Computed values

crystal; symmetry; case; lab value; functional; remark; result
Cs2CuGaCl6; Fm-3m; -; -; GGA-PBEsol; -; formation enthalpy -1.40 eV per atom
tetragonal KLaHf₂O₆; P4/mmm, tetragonal; at 3 GPa; -; MACE-MPA-0+D3(BJ) (machine-learned potential); -; lowest Γ-point phonon frequency excluding acoustic modes (imaginary reported as negative) -41.30 cm-1
ZrSnSe₄; -; 2D slab, +2% uniaxial strain in its plane, at right angles to a shortest lattice vector; -; GGA-PBEsol; -; "cell parameter a 3.694 Å; cell parameter along the b axis 6.833 Å; nearest-neighbor distance averaged over all atoms 2.684 Å; height difference Δz between the highest and lowest atoms 3.173 Å; shortest Zr–neighbor distance in the first coordination shell 2.674 Å; d_max from Zr to its first coordination shell 2.733 Å"
trigonal ordered WS₁.₅Te₀.₅; P3m1, trigonal; -0.5% uniaxial strain along [1-100]; -; rev-vdW-DF2; -; electron effective mass 0.44 m₀
MoTi3Si2Ge2; Pmm2; -; -; PET-OMAD-S (machine-learned potential); without LO-TO splitting; maximum zone-center phonon frequency (no LO-TO splitting) 404 cm-1
zincblende AlAs; -; -0.75% biaxial strain in the (001) plane; unstrained AlAs (F-43m): volume = 22.67 Å³/atom (diffraction); GGA-PBE; -; volume 23.4 Å3/atom
trigonal WTaSeTe₃; P3m1, trigonal; -; -; DFT-LDA; doubtful: it includes the strain energy of another functional's geometry; formation enthalpy -0.29 eV per atom
Co3Ni3PdZn; P4mm; -1.5% biaxial strain in the (110) plane, other dimensions held; -; GGA-PBEsol; -; "nearest-neighbor distance averaged over all atoms 2.432 Å; shortest Co–neighbor distance in the first coordination shell 2.390 Å; d_max from Co to its first coordination shell 2.592 Å"
cubic In₃BP₄; P-43m, cubic; -; -; PET-OMat-S (machine-learned potential); without LO-TO splitting; maximum zone-center phonon frequency (no LO-TO splitting) 535 cm-1
beta-NaFeO2-type ZnGeN₂; -; -; -; PBE+D3(BJ); -; electron effective mass 0.17 m₀
YScInN3; P3m1; -; -; GGA-PBE; -; "elastic constant C33 325.8 GPa; elastic constant C44 79.08 GPa; Poisson's ratio from the Hill-averaged bulk and shear moduli 0.262; v_L (polycrystal) 6.956 km/s; transverse elastic wave velocity in the polycrystal 3.949 km/s; Θ_D (elastic) 554.7 K"
rhombohedral YSc₂In₂N₅; R-3m, rhombohedral; -; -; GGA-PBEsol; -; calculated direct gap E_g,dir 1.761 eV